Computed values

compound; space group; method; volume [Å³ per atom]; observed
Ta2W5C2; No. 139; r²SCAN; 13.9; -
MgOsF6; No. 148; r²SCAN; 12.7; -
TaMo3Be8; No. 156; r²SCAN; 10.6; -
Be3CrO5H; No. 164; r2SCAN+rVV10; 7.4; -
K2P3; No. 69; HSEsol; 28.0; -
RbTbCdTe3; No. 63; r²SCAN; 36.6; -
A15 Zr3Au; -; GGA-PBEsol; 20.2; volume = 20.64 Å³/atom (diffraction)
ZrTaSi; No. 129; GGA-PBE; 18.3; -
Mn2VF6; No. 136; r2SCAN+U; 13.0; -
CsRb3F3; No. 221; r²SCAN; 29.1; -
Yb2NiSi; No. 160; GGA-PBE; 24.7; -
Ba2Ag9Al8; R-3m; r²SCAN; 19.6; -